TaInC2 in P63mc, hexagonal; GGA-PBE; electron effective mass 0.81 mₑ
Co4YLu in F-43m, cubic, without spin polarization; GGA-PBEsol; DOS within ~0.2 eV of E_F 1.352 states/eV per atom
Ge2Bi2S2Te3 in Cm, monoclinic; PET-OMat-S (machine-learned potential); volume per atom 32.3 Å³ per atom
W2MoTa in Pmmm, orthorhombic; vdW-DF; formation energy per atom -0.11 eV atom⁻¹
antiperovskite AlGd3C, (001) plane strained biaxially by -0.5%; r²SCAN; DOS within ~0.2 eV of E_F 0.411 states/eV per atom; near-E_F spin polarization -16.86 %; highest spin magnetic moment among all atomic sites 6.830 μ_B
Ni3CoSi8 in C2/m, monoclinic, (100) plane strained biaxially by +2%; GFN1-xTB (tight binding); volume per atom 14.8 Å³ per atom
Hf2ZrBa3O9 in P4/mmm, tetragonal; GGA-PBE (remark: doubtful: it includes the strain energy of another functional's geometry); formation energy per atom -3.29 eV atom⁻¹
tetragonal PbTiO3 in P4mm, +0.8% biaxial strain in the (110) plane; GGA-PBEsol; computed band gap E_g 1.71 eV
AgCuAu2Sn2 in Cmcm, -1.2% biaxial strain in the (001) plane; PET-OMat-S (machine-learned potential); volume per atom 19.7 Å³ per atom
ordered TaW0.5Mo0.5S4 in Cm, monoclinic; PBE+D3(BJ); formation energy per atom -1.06 eV atom⁻¹
AgW3 in Cmmm, orthorhombic, pressure: 3 GPa; GGA-PBEsol; a 3.177 angstrom; lattice parameter b 4.367 angstrom; c-axis lattice parameter 9.070 angstrom; mass per unit volume 17.40 g/cc; ⟨d_NN⟩ 2.700 angstrom; shortest bond length from W to its first coordination sphere 2.700 angstrom
SnTiSSe3, two-dimensional structure, uniaxially strained by -1% along a shortest lattice vector; PET-OMAD-S (machine-learned potential); strain energy per atom 0.662 meV/atom; σ_2D (uniaxial, tensile positive) -0.560 N/m
CoLa5Sb3 in P63/mcm, hexagonal; GGA-PBE; highest spin magnetic moment among all atomic sites 0.000 μ_B
CuO in P42/mmc, tetragonal; GGA-PBE; DOS within ~0.2 eV of E_F 0.563 states/eV per atom; ⟨v_F⟩ 2.915 10⁵ m/s
wurtzite InAs in P63mc; HSE; computed band gap E_g 0.25 eV [measured: InAs (wurtzite, P63mc): band gap = 0.44 eV (nanostructure, 300 K, polarized photocurrent spectroscopy)]
ordered W0.5Mo0.5SeTe in P3m1, trigonal, sheared by +6.75% between the [11-20] and [0001] axes; LDA; computed band gap E_g 0.57 eV
rocksalt SrO, pressure: 20 GPa; r²SCAN; a 4.915 angstrom; mass per unit volume 5.798 g/cc; ⟨d_NN⟩ 2.457 angstrom; shortest bond length from O to its first coordination sphere 2.457 angstrom; distance from O to its farthest first-shell neighbor 2.457 angstrom; volume strain ε_V -14.07 % [measured: SrO (rock salt, Fm-3m) at ambient pressure: a = 5.14 Å (298 K), density = 5.009 g/cm³ (polycrystal)]
Al3P2As in I-4m2, tetragonal; GFN1-xTB (tight binding) (remark: without LO-TO splitting); top zone-centre optical mode 406 cm-1
Co12Mn5Ca2 in R-3m, rhombohedral; GGA-PBE; volume per atom 12.7 Å³ per atom
WNbO5 in I4mm, tetragonal; r²SCAN; mass per unit volume 4.604 g/cc; ⟨d_NN⟩ 1.874 angstrom; a 5.249 angstrom; c-axis lattice parameter 9.340 angstrom; Nb-site bond length averaged over the 5 nearest neighbours 1.934 angstrom
ZrSi5N8 in Pm, monoclinic; GGA-PBEsol; computed lowest direct band-gap energy E_dir 2.700 eV
ordered In0.25Ga0.75Se0.75S0.25 in P3m1, trigonal; PBE+D3(BJ); K_0 31 GPa
HFeSe2 in Pnnm, orthorhombic; PET-OMat-S (machine-learned potential); volume per atom 14.1 Å³ per atom
Mn2SiO4 in Fd-3m, cubic; LDA (remark: not the ground state); total magnetic moment per atom 1.36 μB per atom